Computed values

TaSe2 (space group P-6m2), 2D form, 3 ML
functional: HSE06+D3(BJ)
calculated Eg: 0.00 eV
experiment: bulk TaSe2 (P63/mmc): band gap 0 eV (a metal, no gap)

Ta8Co3NiAl12 (space group R-3m)
functional: r2SCAN
calculated Eg: 0.00 eV

CoCrS2Br2 (space group P21/m), 2D form, 1 monolayer
functional: r²SCAN+rVV10
calculated Eg: 0.70 eV

Ba2TiMnSe6 (space group P-3m1), (10-10) surface, 18.0 Å film
functional: LDA
remark: not the ground state
calculated Eg: 0.00 eV